Computed values

Within WC, a sheet of HfSSe (remark: doubtful) is found to have an ionization energy of 5.54 eV.
A 2D slab of WMoS4 (space group Pm) (3-layer stack) was studied in optB88-vdW, where its cleavage energy equals 0.47 J m⁻².
Within HSE06@PBE, a 2D slab of GeAsSe (space group Pnna) (1-layer slab) is found to have a theoretical minimum direct band gap of 2.762 eV.
NiPt3As8 (space group R-3) was studied in PET-OMat-S (machine-learned potential), where its formation energy equals -0.43 eV atom⁻¹.
Within PBE, the (111) surface of cubic K2PtBr6 (space group Fm-3m) (6.1 Å film) is found to have an ionization energy of 6.29 eV.
Within HSE06@PBE, neutral V_O (site 3 of 3) in Sn3GeO8 (space group Cmmm) (24-atom supercell) is found to have a theoretical max. energy gap near E_F of 1.896 eV and a theoretical energy of the lowest unoccupied state relative to the highest occupied state of 1.896 eV.
A 2D slab of CdI2-type SnSe2 (1-layer slab) was studied in PBE+D3, where its ionization energy equals 6.12 eV.
When BP (F-43m) is measured, the smallest direct gap is 4.25 eV (film, photo- and electroreflectance). The (110) surface of zinc-blende BP (space group F-43m) (9.6 Å film) was studied in PBE+D3(BJ), where its theoretical minimum direct band gap equals 1.516 eV.
Within PBE, Sn_Sb in Al2PSb (space group P-4m2) (1-in-8 replacement) (remark: doubtful) is found to have a total spin moment m_s of the cell of 0.245 Bohr magnetons and a largest on-site spin moment of 0.028 Bohr magnetons.
Within LDA, Ta_Hf (site 1 of 2) in Hf3Si3P8 (space group Imm2) (1-in-6 replacement) is found to have a substitution energy of 0.85 eV.
Within PBEsol, the (100) surface of Fe3Co (space group Pmma) (5.9 Å film) is found to have a magnetic moment of 2.40 Bohr magnetons per atom.
Within PBE, NaGaSSe (space group P3m1) is found to have a lattice parameter a of 3.730 Å, a unit-cell parameter c of 6.869 Å, a crystal density of 4.087 g/cm³, an average nearest-neighbor distance of 2.649 Å and a mean Na–neighbor distance (8 nearest neighbors) of 3.075 Å.